Computed values

compound  space group  case  theory  remark  result  experimental value
tetragonal CaRbF3  No. 127  -  DFT (LDA)  -  heat of formation -3.85 eV/atom  -
monoclinic NiPdFeCo  No. 10  -  DFT (PBEsol)  -  total magnetic moment per atom 1.39 μB/atom  Fe0.25Co0.25Ni0.25Pd0.25 (alloy, Fm-3m): saturation moment per atom = 1.478 μB (magnetization isotherm at 50 K)
sanmartinite (O₄WZn)  -  boron-for-zinc substitution, 1 in 4  DFT (r2SCAN)  -  net μ_spin per cell 1 μB; highest spin magnetic moment among all atomic sites 0.436 μB  -
wurtzite LiBr(10-10) surface  -  10.7 Å film  DFT (LDA)  doubtful: it includes the strain energy of another functional's geometry  surface energy σ 0.26 J/m2  -
NbMoTi2O8  C222  -  LAK  doubtful: it includes the strain energy of another functional's geometry  heat of formation -2.90 eV/atom  -
hexagonal CoIr3  No. 187  -  PBEsol+DMFT  -  theoretical energy band gap 0.00 eV  -
orthorhombic Rh2Si  No. 62  gallium substitutional on silicon (Ga_Si), 1 in 8  DFT (r2SCAN)  -  substitution energy E_sub 0.84 eV  -
1T-SiTe2  P-3m1  -  DFT (LDA)  -  electronic density of states near the Fermi level (within about 0.4 eV) 0.475 states/eV per atom  -
orthorhombic NbVO4  No. 51  -  r2SCAN+D3(BJ)  -  heat of formation -2.63 eV/atom  -
tetragonal Al3Co2Ru  No. 123  -  hybrid DFT (HSE06)  -  electronic density of states near the Fermi level (within about 0.4 eV) 0.233 states/eV per atom  -
rhombohedral ZnYAsO  No. 166  -  DFT (PBEsol)  -  orientationally averaged effective hole mass (harmonic average) 0.287 mₑ; shear modulus (VRH average) 53.20 GPa; modulus of elasticity (Hill average) 135.4 GPa; second-order elastic constant C11 177.9 GPa; second-order elastic constant C12 69.12 GPa  -
monoclinic MgCa5TeS5  No. 8  -  DFT (PBEsol)  -  average volume per atom 23.0 A^3/atom  -